Compound  Space group  System  Theory  Remark  ω_max(Γ) [cm-1]  measured
MgAl2HfO6  R3, no. 146  at the lattice parameters of MgSc2HfO6  r2SCAN meta-GGA  without LO-TO splitting  621  -
SrIrCuZn  R3m, no. 160  -1.5% uniaxial deformation along [1-100], cell otherwise fixed  HSE06 hybrid DFT  without LO-TO splitting  243  -
MgNi3S4  P-43m, no. 215  -  PET-OMat-S (machine-learned potential)  without LO-TO splitting  443  -
Ti4MoCo3  P4/mmm, no. 123  -  r2SCAN meta-GGA  without LO-TO splitting  333  -
BAl3P3As  P3m1, no. 156  -  SevenNet-l3i5 (machine-learned potential)  without LO-TO splitting  727  -
AgCu2Al  I4/mmm, no. 139  -  GGA-PBEsol  without LO-TO splitting  270  -
ZrSn2S4Se2  P3m1  -3% uniaxial strain along [11-20]  rVV10  without LO-TO splitting  330  -
AgGeNO  Pmmn  -  HSE06 hybrid DFT  doubtful: it relaxed to a cell whose proportions differ from the given one's by over 8%; without LO-TO splitting  794  -
CdS (cadmium(II) sulfide)  I4/m, no. 87  -  HSE06 hybrid DFT  without LO-TO splitting  337  CdS (F-43m): highest zone-centre phonon = 246 cm⁻¹ (film, 4.1 nm, 100 K, in situ resonant Raman)
GdIr2Ga2  I4/mmm, no. 139  -1% strain applied along the [001] axis  HSE06 hybrid DFT  without LO-TO splitting  265  -
Au2CdSiTe4  I-42m, no. 121  -  vdW-DF-C09  without LO-TO splitting  332  -
AlBAs2  P-4m2, no. 115  -  GGA-PBEsol  without LO-TO splitting  606  -
Zr2As  I4/mmm  at 8 GPa  SevenNet-l3i5 (machine-learned potential)  without LO-TO splitting  273  -
Mg3Cd3Se5Te  P3m1, no. 156  -2.4% strain applied along the [0001] axis  MACE-MPA-0 (machine-learned potential)  without LO-TO splitting  286  -
Hg3ZnSe4  Amm2, no. 38  pressurized to 2 GPa  GGA-PBEsol  without LO-TO splitting  205  -
Re3Si4  I4/mmm, no. 139  -  HSE06 hybrid DFT  without LO-TO splitting  445  -
Sc2IrPd  P4/mmm, no. 123  -  HISS  doubtful: differences from other cells or methods may come from unequal k-meshes, smearings or other settings; without LO-TO splitting  329  -
RbN3  I4/mcm  on the lattice of CsN3  r2SCAN meta-GGA  without LO-TO splitting  2078  unstrained RbN3 (I4/mcm): highest zone-centre phonon = 2008 cm⁻¹ (infrared)
CdSn4S2Se3  R3m, no. 160  -  PET-OMAD-S (machine-learned potential)  without LO-TO splitting  296  -
chalcopyrite zinc tin nitride  I-42d, no. 122  pressurized to 5 GPa  DFT-LDA  without LO-TO splitting  669  -
RbTaF3  Pm-3m, no. 221  -  r2SCAN meta-GGA  without LO-TO splitting  441  -
ZnN6  P21/c  -  rVV10  without LO-TO splitting  2179  -
CSe2 (carbon diselenide)  C2/c, no. 15  -  r2SCAN+D3(BJ)  without LO-TO splitting  1292  -
LiCuGa2Se4  I-42m, no. 121  at the lattice parameters of LiCuAl2Se4  r2SCAN meta-GGA  without LO-TO splitting  387  -